{"compound": "ordered Cd0.5Zn0.5S", "space_group": "P3m1", "system": "(11-20) in-plane biaxial strain of -2%", "method": "DFT-PBE", "volume per atom [Å3/atom]": 22.8}
{"compound": "ordered Ge0.25Si0.75", "space_group": "C2/m", "system": "P = 1 GPa", "method": "GFN1-xTB (tight binding)", "volume per atom [Å3/atom]": 22.3}
{"compound": "VCoHfSi2", "space_group": "I-4m2", "method": "TPSS", "remark": "doubtful: it includes the strain energy of another functional's geometry", "enthalpy of formation [eV atom⁻¹]": -0.54}
{"compound": "Si", "space_group": "I-43m", "system": "at 1.5 GPa", "method": "GLLB-SC", "directional harmonic mean hole mass ⟨1/m_h*⟩⁻¹ [m₀]": 0.430, "experiment": "Si (Fd-3m) at ambient pressure: hole mass 0.537 m_e"}
{"compound": "Ni4FeNd", "space_group": "P-6m2", "system": "P = 4 GPa", "method": "DFT-PBEsol", "volume per atom [Å3/atom]": 13.1}
{"compound": "HfCuN2", "space_group": "P3m1", "system": "uniaxial [0001] strain of -1.5%", "method": "DFT-PBE", "remark": "doubtful", "axial stress under uniaxial loading (tensile positive) [GPa]": -4.273}
{"compound": "GaAl2P2As", "space_group": "P3m1", "method": "PET-OMat-S (machine-learned potential)", "volume per atom [Å3/atom]": 21.7}
{"compound": "lead titanium oxide (PbTiO3)", "space_group": "R3m", "method": "DFT-PBE", "remark": "without LO-TO splitting", "ω_max(Γ) [cm⁻¹]": 571, "experiment": "PbTiO3 (tetragonal, P4mm): highest zone-centre phonon 794 cm⁻¹ (single crystal, A1(LO3) mode, Raman)"}
{"compound": "B20 nickel monosilicide", "space_group": "P213", "system": "uniaxial [001] strain of +1.2%", "method": "PET-OMat-S (machine-learned potential)", "volume per atom [Å3/atom]": 11.4, "experiment": "unstrained NiSi (Pnma): volume 12.09 Å³/atom (diffraction)"}
{"compound": "SiPbN2F2", "space_group": "Cmmm", "system": "P = 7.5 GPa", "method": "DFT-PBEsol", "lattice constant a [Å]": 6.177, "unit-cell parameter b [Å]": 7.357, "lattice parameter c [Å]": 2.951, "D_calc [g cm⁻³]": 7.462, "mean nearest-neighbour (NN) spacing [Å]": 1.873, "change in cell volume [%]": -4.390}
{"compound": "germanium monoselenide (GeSe)", "system": "sheet, -0.8% in-plane biaxial strain", "method": "PW91", "E_vac − E_VBM [eV]": 4.45}
{"compound": "Ga10MnHo2", "space_group": "I4/mmm", "method": "DFT-PBE", "lattice constant a [Å]": 4.211, "lattice parameter c [Å]": 28.11}
{"compound": "ordered Li2CdSi0.5Ge0.5O4", "space_group": "Pm", "method": "HSE06@PBE", "calculated band gap [eV]": 4.31}
{"compound": "Y166 (YMn6Sn6)", "space_group": "P6/mmm", "system": "uniaxial [0001] strain of +2.4%", "method": "SCAN", "mean density of states in a window of roughly ±0.4 eV centred on E_F [states/eV per atom]": 0.709, "spin polarization P close to the Fermi level [%]": -39.98, "highest spin moment of any atom [Bohr magnetons]": 3.317, "experiment": "unstrained YMn6Sn6 (P6/mmm): ordered moment 2.15 μB (powder, for Mn, 2 K, neutron diffraction)"}
{"compound": "copper gallium oxide (CuGaO2)", "space_group": "P3m1", "method": "SevenNet-l3i5 (machine-learned potential)", "enthalpy of formation [eV atom⁻¹]": -1.04}
{"compound": "AgNaClI", "space_group": "P4/mmm", "method": "DFT-PBEsol", "D_calc [g cm⁻³]": 4.736, "mean nearest-neighbour (NN) spacing [Å]": 2.891, "lattice constant a [Å]": 4.088, "lattice parameter c [Å]": 6.151, "mean bond length between the Ag site and its 6 nearest neighbours [Å]": 2.952}